Computed values

When trigonal PbAl$_{2}$SnO$_{6}$ (P$\bar{3}$m1, no. 164) is calculated with PBE+D3(BJ), the density of states within about 0.2 eV of the Fermi level is 0.113 states/eV per atom.
We ran MACE-MPA-0 (machine-learned potential) on tetragonal Si$_{2}$GeSn (P$\bar{4}$m2, no. 115) (-3% strain applied along the [001] axis) and found that its volume is 24.4 Å³ per atom.
We ran DFT-PBE on monoclinic In$_{3}$Ga$_{2}$AlN$_{6}$ (Cm, no. 8) (at p = 12 GPa) and found that its volume is 12.7 Å³ per atom.
We ran PBE+D3(BJ) on pyrite-type rhodium diselenide (Pa$\bar{3}$, no. 205) and found that its lattice constant a is 6.025 Å, its density is 7.921 g/cm³, its mean distance to the nearest neighbour is 2.501 Å and its shortest distance from Rh to another atom is 2.501 Å. Experimentally, it has a = 6.002 Å (pyrite, 66.7 at.% Se, X-ray powder diffraction) and a density of 8.03 g/cm³ (pyrite, powder, experimental density).
When rhombohedral Sn$_{3}$Si (R3m, no. 160) is calculated with DFT (LDA) (remark: doubtful), the density of states within about 0.2 eV of the Fermi level is 0.096 states/eV per atom.
We ran DFT-PBEsol on rhombohedral Cd$_{2}$STe (R$\bar{3}$m, no. 166) and found that its volume is 23.3 Å³ per atom.
We ran DFT-PBEsol on rhombohedral ZrSi$_{4}$C$_{3}$Ge$_{2}$ (R3m, no. 160) and found that its lattice constant a is 3.060 Å, its lattice constant c is 52.01 Å, its density is 4.546 g/cm³, its mean distance to the nearest neighbour is 2.102 Å, its shortest distance from C to its first shell of neighbours is 1.857 Å and its longest distance from C to its first shell of neighbours is 1.926 Å.
We ran DFT (r2SCAN) on tetragonal EuNaInHg (P4/nmm, no. 129) and found that its largest spin moment on one atom is 6.860 μB.
We ran PW91 on rhombohedral BiAlO$_{3}$ (R3m, no. 160) (+0.75% strain applied along the [11$\bar{2}$0] axis) and found that its mean electron mass is 0.32 electron masses.
We ran DFT (r2SCAN) on hexagonal Fe$_{2}$SnSi (P$\bar{6}$m2, no. 187) (remark: doubtful: it includes the strain energy of another functional's geometry) and found that its energy of formation is 0.05 eV per atom.
We ran DFT (LDA) on InAlO3 (R3) (+1.5% biaxial strain in the (0001) plane) and found that its mean electron mass is 0.27 electron masses.
When cubic Rb$_{2}$KInF$_{6}$ (Fm$\bar{3}$m, no. 225) is calculated with DFT (r2SCAN), the hole mass (harmonic mean over directions) is 2.227 m_e.
We ran DFT-PBEsol on Li2TiMoO6 (R3) and found that its density is 4.065 g/cm³, its mean distance to the nearest neighbour is 1.874 Å, its lattice constant a is 5.051 Å, its lattice constant c is 14.07 Å and its mean distance from the Ti site to its 6 nearest neighbours is 1.977 Å.
When wurtzite zinc selenide is calculated with RPBE, the volume is 24.4 Å³ per atom. In experiments on it, the volume is 22.39 Å³/atom (diffraction).
We ran DFT-PBE on ZrGa2-type TiAl$_{2}$ (+1.5% biaxial strain parallel to (001), zero out-of-plane strain) and found that its density of states within about 0.2 eV of the Fermi level is 0.456 states/eV per atom, its energy relative to the unstrained cell is 5.693 meV/atom and its mean in-plane stress, positive in tension is 3.581 GPa.
We ran SCAN on tetragonal Ba$_{2}$HfZrO$_{6}$ (P4/mmm, no. 123) (-2.4% biaxial strain parallel to (110), zero out-of-plane strain) and found that its mean electron mass is 0.49 electron masses.
We ran PET-OMAD-S (machine-learned potential) on Ag2SnPbI6 (P4/m) and found that its energy of formation is -0.20 eV per atom.
When cubic lead titanate (Pm$\bar{3}$m, no. 221) is calculated with PET-OMat-S (machine-learned potential), the longitudinal speed of sound in a polycrystal is 5.994 km/s, the transverse speed of sound in a polycrystal is 3.331 km/s and the elastic Debye temperature is 475.6 K. In the lab, PbTiO3 (P4mm) shows a Debye temperature of 337 K (polycrystal, calorimetric, specific heat).
When orthorhombic Sc$_{5}$InN$_{6}$ (Cmmm, no. 65) is calculated with SevenNet-l3i5 (machine-learned potential) (remark: without LO-TO splitting), the top optical phonon is 592 cm⁻¹.
We ran PBE+D3 on rhombohedral antimony telluride (R$\bar{3}$m, no. 166) (at p = 4 GPa) and found that its volume is 30.1 Å³ per atom. In the lab, Sb2Te3 (R-3m) at ambient pressure shows a volume of 31.97 Å³/atom (302 K, diffraction).
We ran HSE03 on orthorhombic AgFeF$_{4}$ (Cmmm, no. 65) and found that its calculated band gap is 1.97 eV.
When hexagonal Ba$_{3}$BPO$_{7}$ (P6$_{3}$mc, no. 186) (+1.5% strain applied along the [0001] axis) is calculated with HSE06@PBE, the calculated smallest direct gap is 5.080 eV.
When hexagonal Al$_{2}$NP (P$\bar{6}$m2, no. 187) is calculated with r²SCAN+rVV10, the mean electron mass is 0.18 electron masses.
When rhombohedral B$_{7}$N$_{4}$P$_{3}$ (R3m, no. 160) is calculated with DFT-PBEsol, the lattice constant a is 2.841 Å, the lattice constant c is 49.38 Å, the density is 3.241 g/cm³, the mean distance to the nearest neighbour is 1.655 Å, the shortest distance from P to its first shell of neighbours is 1.816 Å and the longest distance from P to its first shell of neighbours is 1.970 Å.
When AlGaP2 (P3m1) is calculated with DFT-PBEsol, the elastic constant C33 is 180.5 GPa and the elastic constant C44 is 38.47 GPa.
We ran PBE+D3(BJ)+SOC on tetragonal NaCuCdTe$_{2}$ (P$\bar{4}$m2, no. 115) (remark: doubtful: the gap is so narrow that the bands may be inverted) and found that its mean electron mass is 0.04 electron masses.
We ran PET-OMat-S (machine-learned potential) on rhombohedral YAlN$_{2}$ (R3m, no. 160) and found that its bulk modulus is 127 GPa.
When TaNbSb2 (Imm2) is calculated with DFT-PBEsol (remark: doubtful), the shear modulus (Hill average) is 52.37 GPa, the Young's modulus (Hill average) is 140.0 GPa, the Poisson's ratio (Hill average) is 0.337, the longitudinal speed of sound in a polycrystal is 4.524 km/s, the transverse speed of sound in a polycrystal is 2.246 km/s and the elastic Debye temperature is 273.4 K.
When monoclinic RbNaH$_{2}$O$_{2}$ (Pm, no. 6) (+3% biaxial strain parallel to (001), zero out-of-plane strain) is calculated with SevenNet-0 (machine-learned potential), the energy relative to the unstrained cell is 4.082 meV/atom and the mean in-plane stress, positive in tension is 1.188 GPa.
We ran DFT (LDA) on orthorhombic GeScBiTe$_{4}$ (Cccm, no. 66) (remark: doubtful: it includes the strain energy of another functional's geometry) and found that its energy of formation is -0.40 eV per atom.
We ran PBE+D3(BJ) on orthorhombic W$_{3}$MoSe$_{8}$ (Imm2, no. 44) (+0.5% biaxial strain parallel to (001)) and found that its hole mass (harmonic mean over directions) is 0.879 m_e, its energy relative to the unstrained cell is 0.349 meV/atom and its mean in-plane stress, positive in tension is 0.669 GPa.
We ran PET-OMat-S (machine-learned potential) on CSi3 (P-4m2) and found that its volume is 14.9 Å³ per atom.